{"formula": "hexagonal argentous oxide", "sg": "#164", "case": "under biaxial strain of +1.5% in the (0001) plane", "xc": "r²SCAN", "out-of-plane strain ε⊥ for the (0001) orientation [%]": -1.844}
{"formula": "CdHgCl2Br2", "sg": "P21/m", "case": "+0.8% uniaxial strain along [010]", "xc": "PBE+D3(BJ)", "cell length a [angstrom]": 6.813, "b lattice parameter [angstrom]": 4.002, "lattice parameter c [angstrom]": 12.43, "calculated density [g/cm^3]": 5.413, "average nearest-neighbour interatomic distance [angstrom]": 2.697, "shortest Cd–neighbor distance in the first coordination shell [angstrom]": 2.659}
{"formula": "ordered MgSe0.25Te0.75", "sg": "#8", "case": "under biaxial strain of -1.5% in the (001) plane", "xc": "B3LYP", "calculated energy gap [eV]": 3.29}
{"formula": "ZrBeSi", "sg": "#194", "case": "under biaxial strain of -3% in the (11-20) plane", "xc": "DFT-LDA", "minimum optical phonon frequency ω_min at the Γ point (imaginary modes negative) [cm⁻¹]": 195.9}
{"formula": "PbZnTe2", "sg": "P-6m2", "xc": "PBE+D3(BJ)", "harmonic mean of the directional hole effective masses [m0]": 0.452}
{"formula": "Nb3P", "sg": "#121", "case": "external pressure of 20 GPa", "xc": "r²SCAN", "remark": "doubtful: the average over energy may be far from the value at the Fermi level itself, and can even change the other way", "density of states within about 0.4 eV of the Fermi energy [states/eV per atom]": 0.744}
{"formula": "lonsdaleite (carbon)", "xc": "GGA-PBE", "cell length a [angstrom]": 2.513, "lattice parameter c [angstrom]": 4.182, "calculated density [g/cm^3]": 3.488, "average nearest-neighbour interatomic distance [angstrom]": 1.543, "shortest C–neighbor distance in the first coordination shell [angstrom]": 1.543, "first-shell C bond distance (max.) [angstrom]": 1.566, "lab value": "a = 2.518, c = 4.178 Å (polycrystal, XRD); C (lonsdaleite (hexagonal diamond), P63/mmc): density = 3.51 g/cm³ (calculated density)"}
{"formula": "magnesium metatitanate", "sg": "#12", "case": "under biaxial strain of +1% in the (001) plane", "xc": "GGA-PBE", "cell length a [angstrom]": 12.72, "b lattice parameter [angstrom]": 3.084, "lattice parameter c [angstrom]": 6.088, "calculated density [g/cm^3]": 3.468, "average nearest-neighbour interatomic distance [angstrom]": 1.907, "shortest Mg–neighbor distance in the first coordination shell [angstrom]": 1.949, "lab value": "unstrained MgTiO3 (R-3): density = 3.85 g/cm³"}
{"formula": "V2CrFe", "sg": "#123", "xc": "GGA-PBEsol", "density of states within about 0.2 eV of the Fermi energy [states/eV per atom]": 0.637, "average vF [10⁵ m/s]": 2.429}
{"formula": "ordered Cd0.5Zn0.5Te", "sg": "#8", "case": "under biaxial strain of +3% in the (001) plane", "xc": "optB88-vdW", "calculated Eg (direct) [eV]": 0.711}
{"formula": "Ga3P2As", "sg": "#9", "case": "under biaxial strain of -3% in the (001) plane", "xc": "GFN1-xTB (tight binding)", "volume per atom [Å³ per atom]": 21.9}
{"formula": "LaBiAl2O6", "sg": "I-42m", "case": "-1.5% uniaxial strain along [001]", "xc": "HSE06@PBE", "calculated Eg (direct) [eV]": 4.133}
{"formula": "AgTaS3", "sg": "#161", "xc": "PET-OMAD-S+D3(BJ) (machine-learned potential)", "Voigt–Reuss–Hill shear modulus [GPa]": 13.38, "E_VRH [GPa]": 38.39, "single-crystal elastic constant C11 [GPa]": 122.8, "single-crystal elastic constant C12 [GPa]": 106.0, "single-crystal elastic constant C13 [GPa]": 78.74, "single-crystal elastic constant C33 [GPa]": 117.0}
{"formula": "beta-bismuth(I) iodide", "sg": "#12", "xc": "PBE+D3(BJ)", "calculated Eg (direct) [eV]": 0.588, "lab value": "band gap = 0.09 eV (ARPES)"}
{"formula": "Na3Hg", "sg": "#225", "case": "external pressure of 1.5 GPa", "xc": "GGA-PBEsol", "minimum optical phonon frequency ω_min at the Γ point (imaginary modes negative) [cm⁻¹]": 81.35}
{"formula": "TaCo3", "sg": "#156", "case": "external pressure of 5 GPa", "xc": "MACE-MPA-0 (machine-learned potential)", "volume per atom [Å³ per atom]": 12.2, "lab value": "TaCo3 (Pm-3m) at ambient pressure: volume = 12.36 Å³/atom (diffraction)"}